DFT results

When YSnPSe (R3m, #160) is calculated with r2SCAN+rVV10, the magnetic moment per atom is 0.0 μB per atom.

When monoclinic NaSbS2 (C2/c) is calculated with DFT-HSE06, the calculated minimum direct band gap is 1.44 eV. In the lab, NaSbS2 (alloy, Fm-3m) shows a smallest direct gap of 2.0 eV (film, optical absorption).

When NbBr2F2 (I4/mmm, #139) is calculated with rev-vdW-DF2, the magnetic moment per atom is 0.0 μB per atom.

We ran DFT-r2SCAN on Ho6BiSbO6 (Cm, #8) and found that its theoretical density is 9.22 g/cm^3 and its formation energy with respect to competing phases is 36 meV/atom.

When Lu2CCl2 (P3m1, #156) is calculated with DFT-HSE06, the calculated Eg is 1.8 eV.

We ran DFT-r2SCAN on K3AgW2O8 (C2/c, #15) and found that its theoretical density is 4.98 g/cm^3, its formation energy with respect to competing phases is 27 meV/atom and its atomisation energy per atom is 5.25 eV atom⁻¹.

When LuBN (Cmcm, #63) (wavelength: 633, thickness: 10) is calculated with PBE, for the best-conducting or the mean polarisation, the lowest plasmon resonance energy (max-conductivity or avg. polarization) is 1.79 eV.

We ran DFT-r2SCAN on CsAgO (Cmcm, #63) and found that its r2SCAN-calculated ε_inf is 3.53.

When CuZn3Te3Br (R3m, #160) is calculated with r2SCAN+rVV10, the calculated Eg is 1.1 eV.

We ran r2SCAN, of the electrons alone, at long wavelengths on chalcopyrite CuAlTe2 and found that its birefringence is 0.007 and its refraction index is 2.931. When it is measured, the refractive index is 3.3 (chalcopyrite).

We ran DFT-r2SCAN on Ti6Re (R-3, #148) and found that its maximum atomic magnetic moment μ_max is 0.41 μB, its μ0M is 0.00 T, its absolute DOS spin polarization at EF is 0.0 % and its energy by which FM order is favored over the best competing order is -10 meV per magnetic atom.

When CaSnSe2 (R-3m) is calculated with the Wannier-Mott model (on r2SCAN's masses and permittivity), the a_exc (Wannier-Mott) is 37.7 Å and the exciton binding energy in the hydrogenic Wannier model is 0.022 eV.